DFT results

crystal  symmetry  case  theory  remark  cell volume per atom [Å³/atom]  experimental value
AlCdSbSe  R3m, no. 160  ε_biax = -2% in the (0001) plane  HSE  -  28.2  -
tetrataenite (FeNi)  -  uniaxial strain ε = -3% along [100]  r²SCAN  -  11.0  unstrained FeNi (P4/mmm): volume 11.49 Å³/atom (diffraction)
dinickel orthosilicate spinel  -  ε_biax = +3% in the (111) plane  PET-OMat-S (machine-learned potential)  -  9.9  unstrained Ni2SiO4 (Fd-3m): volume 9.30 Å³/atom (296 K, diffraction)
CoIrRuNb  Pmmm, no. 47  under 6 GPa pressure  LDA  -  13.2  -
IrV  C2/m, no. 12  -  HSE12s  -  13.3  IrV (P4/mmm): volume 13.79 Å³/atom (diffraction)
Al8NP7  P-4m2, no. 115  -  PET-OMat-S (machine-learned potential)  -  19.2  -
CsCaCO3F  P-6m2  -  SevenNet-l3i5 (machine-learned potential)  -  16.7  CsCaCO3F (P-62m): volume 16.19 Å³/atom (293 K, diffraction)
SnTlRh2Ca  I4mm, no. 107  under 5 GPa pressure  SevenNet-0 (machine-learned potential)  doubtful: it relaxed to a cell whose proportions differ from the given one's by over 8%  21.5  -
α-GeTe  R3m  -  LDA  -  26.0  GeTe (Fm-3m): volume 27.27 Å³/atom (diffraction)
InHg2AgS4  I-42m, no. 121  uniaxial strain ε = +2% along [001]  HSE  -  25.5  -
PtWZr6  I4/mmm, no. 139  under 4.5 GPa pressure  r²SCAN+SOC  -  20.0  -
NbMoZrN3  P3m1, no. 156  -  MACE-MPA-0 (machine-learned potential)  -  11.4  -
Mg4CsPAs2  P4/mmm, no. 123  -  MACE-MPA-0 (machine-learned potential)  -  26.9  -
Gd2B  R-3m  -  HSE  -  25.8  -
SrBa2H3O3Br3  R3, no. 146  -  optB88-vdW  -  21.6  -
ordered Cd0.25Mg0.75S  R-3m, no. 166  -  GGA-PBEsol  -  18.0  -
Sn2PtSe6  P-31m  +0.75% biaxial strain in the (0001) plane  rev-vdW-DF2  -  25.6  -
Pb5SnS4Se2  P-3m1  +2.4% biaxial strain in the (11-20) plane  SevenNet-l3i5 (machine-learned potential)  -  28.5  -
manganese monotelluride  Cmc2_1, no. 36  -  HSE  -  32.5  MnTe (P63/mmc): volume 25.70 Å³/atom (300 K, diffraction)
AcKSe2  R-3m  -3% biaxial strain in the (0001) plane  r²SCAN+D3(BJ)  -  32.8  -
beta-magnesium silver antimonide  -  -  optB88-vdW  -  22.6  MgAgSb (I-4c2): volume 22.27 Å³/atom (diffraction)
θ-tantalum(III) nitride  -  ε_biax = -0.75% in the (10-10) plane  r²SCAN  -  10.7  unstrained TaN (P-6m2): volume 10.78 Å³/atom (diffraction)
Cu3AgPt  R3m, no. 160  -  HSE  -  13.9  -
Al3Pd2Ba  P6/mmm, no. 191  -  GGA-PBEsol  -  19.6  -